| crystal | symmetry | case | functional | remark | result | measured |
|---|---|---|---|---|---|---|
| R-Nb2O5 | C2/m | - | PBE+U | - | volume per atom 14 Å^3/atom | volume = 14.64 Å³/atom (diffraction) |
| C4 Si3 Ti1 | P3m1, trigonal | uniaxial [11-20] strain of -3% | GFN1-xTB (tight binding) | - | hole eff. mass (directional harmonic avg.) 1.271 m0; energy relative to the unstrained structure 9.761 meV per atom; applied uniaxial stress (σ > 0 for tension) -9.256 GPa | - |
| AgTaO3 | P4/mbm | - | PBE | - | average high-frequency dielectric constant 6.854; long-wavelength refractive index n∞ averaged over polarisation directions 2.618 | - |
| TiCrS3 | R3c | - | PBE | - | calculated energy gap 0.0 eV | - |
| Se10 Ta3 V1 | Cm, monoclinic | +1% biaxial strain parallel to (001) | PBEsol | - | lattice constant a 12.42 Å; length of lattice vector b 6.654 Å; c-axis length 10.88 Å; ρ 5.782 g/cm³; ⟨dNN⟩ 2.396 Å; shortest bond length from Se to its first coordination sphere 2.317 Å | - |
| PbAl2ZrO6 | R32 | - | HSE06@PBE | - | calculated energy gap 3.6 eV | - |
| CdZn3O4 | Cm | -1% uniaxial strain along [100] | PET-OMAD-S+D3(BJ) (machine-learned potential) | - | volume per atom 13 Å^3/atom | - |
| CdMnS2 | Cm | on the lattice of CdZnS2 | PBE | - | total magnetic moment per atom 1.2 μB per atom | - |
| Ge1 Pt8 Si7 | Pm, monoclinic | uniaxial [001] strain of -2% | PBEsol | - | volume per atom 15 Å^3/atom | - |
| SbNbC2 | P63mc | - | PBE+D3(BJ) | - | volume per atom 18 Å^3/atom | - |
| As1 Br1 Cu1 Mn1 | P3m1, trigonal | under 4 GPa | LDA | - | total magnetic moment per atom 1.0 μB per atom | - |
| Al2 Ga1 In1 O6 | R3, rhombohedral | -2.4% biaxial strain parallel to (0001) | MACE-MPA-0 (machine-learned potential) | - | energy relative to the unstrained structure 16.91 meV per atom; ⟨σ∥⟩ (tension positive) -11.74 GPa | - |
| C1 N1 Y1 | C2/m, monoclinic | - | PBEsol | - | calculated energy gap 0.3 eV | - |
| Nb1 W4 | R-3m, rhombohedral | - | PBEsol | - | density of electronic states g(E) within roughly 0.2 eV on either side of the Fermi level 0.391 states/eV per atom; directionally averaged bare plasma frequency 7.218 eV; bare in-plane plasma frequency ωp,ab 7.163 eV; Drude plasma energy ħω_p along the c axis 7.327 eV; orientation-averaged ρλ product 8.935 10⁻¹⁶ Ω m²; (ρλ)_ab 9.232 10⁻¹⁶ Ω m² | - |
| rutile SnO2 | P42/mnm | +2% biaxial strain in the (001) plane, other dimensions held | revPBE | - | calculated direct band gap 0.722 eV | unstrained SnO2 (P42/mnm): band gap = 3.6 eV (300 K, optical) |
| N5 Ti2 Zr3 | C2/m, monoclinic | - | revPBE | - | density of electronic states g(E) within roughly 0.2 eV on either side of the Fermi level 0.391 states/eV per atom | - |
| Br1 Cl2 Pb1 Tl1 | Pmma, orthorhombic | under 6 GPa | HSE06@PBE | - | calculated energy gap 1.8 eV | - |
| Fe7 Hf6 Li16 | Fm-3m, cubic | - | PBE | - | heat of formation 0.4 eV atom⁻¹ | - |
| lead monoselenide | - | nanosheet, ΔL/L0 = +1% along the in-plane direction orthogonal to a shortest lattice vector, other dimensions clamped | PBEsol | - | CBM depth below vacuum 3.4 eV | - |
| Ag3 Br2 I1 | P-3m1, trigonal | - | GFN1-xTB (tight binding) | - | average electron effective mass 0.49 m0 | - |
| C1 N2 Ti2 V1 | C2, monoclinic | C2 configuration | r2SCAN | - | calculated energy gap 0.0 eV | - |
| beta-disodium disulfide | P63/mmc, hexagonal | uniaxial [0001] strain of +1% | PBE | doubtful | average high-frequency dielectric constant 4.043; long-wavelength refractive index n∞ averaged over polarisation directions 2.011 | - |
| Sb4P3I3 | Pm | at 3 GPa | PBEsol | - | longest Sb bond length in the first coordination shell 3.199 Å; ΔV/V -8.949 % | - |
| Al1 Ga1 N2 | P3m1, trigonal | - | LDA | doubtful: it includes the strain energy of another functional's geometry | energy difference ΔE with respect to the Cm phase 2.34 meV per atom | - |
| PtCu5 | C2/m | +1% uniaxial strain along [001], other dimensions held | r2SCAN | - | density of electronic states g(E) within roughly 0.2 eV on either side of the Fermi level 0.305 states/eV per atom; energy relative to the unstrained structure 0.833 meV per atom; applied uniaxial stress (σ > 0 for tension) 2.686 GPa | - |
| GaAlP2N4 | Pmm2 | - | LDA | - | calculated energy gap 0.0 eV | - |
| Ge2 N4 Si1 | Cc, monoclinic | uniaxial [010] strain of -1% | r2SCAN | - | calculated direct band gap 3.308 eV | - |
| S3 Sn1 Sr1 | Amm2, orthorhombic | under 4.5 GPa | PBE | - | lattice constant a 5.180 Å; length of lattice vector b 7.403 Å; c-axis length 6.182 Å; ρ 4.238 g/cm³; ⟨dNN⟩ 2.622 Å; shortest bond length from Sn to its first coordination sphere 2.498 Å | - |
| Cl1 Cs1 I2 Sn1 | Pmmm, orthorhombic | uniaxial [010] strain of -1% | PBE | - | calculated direct band gap 1.761 eV | - |
| As1 Ga2 Lu2 P2 Sb1 | Pmm2, orthorhombic | - | SevenNet-0 (machine-learned potential) | without LO-TO splitting | ω_max(Γ) 313 cm-1 | - |
| Ge1 O8 Si2 Sn1 | C2, monoclinic | under uniaxial strain of +1.6% in the [100] direction, other dimensions fixed | r2SCAN+rVV10 | - | calculated direct band gap 3.993 eV | - |
| TiW4Ru5 | P4/mmm | +0.8% biaxial strain in the (001) plane | r2SCAN | - | volume per atom 15 Å^3/atom | - |